Simulation summary

Rb4BaSi3O9 (space group Ama2) | DFT (r2SCAN) | average volume per atom: 17.0 A^3/atom
C12H32Er2O22 (space group P-1) | r²SCAN+rVV10 | average volume per atom: 8.4 A^3/atom
Br6Cs2GeSr (space group Fm-3m) | r²SCAN+rVV10 | average volume per atom: 37.4 A^3/atom
FeNi3 (space group Pnma) | DFT (r2SCAN) | average volume per atom: 10.9 A^3/atom [measured: FeNi3 (Pm-3m): volume 11.14 Å³/atom (diffraction)]
cesium cerium thorium selenide Cs2CeThSe4 (space group P2/m) | r²SCAN+rVV10 | average volume per atom: 34.1 A^3/atom
Cl15NPa6 (space group Im-3m) | r²SCAN+rVV10 | average volume per atom: 26.3 A^3/atom
lanthanum gallium bromide La3GaBr3 (space group Pm-3m) | r²SCAN+rVV10 | average volume per atom: 32.5 A^3/atom [measured: volume 32.03 Å³/atom (diffraction)]
Y5Ga2Sb2 (space group Cmce) | r²SCAN+rVV10 | average volume per atom: 26.5 A^3/atom